Crystal, Symmetry, Method, Atomic volume [Å³/atom], experiment
La2MgTiO6, P21/c, DFT (PBE), 12.5, volume = 12.10 Å³/atom (diffraction)
natisite-type Li2TiGeO5, -, r2SCAN meta-GGA, 10.7, -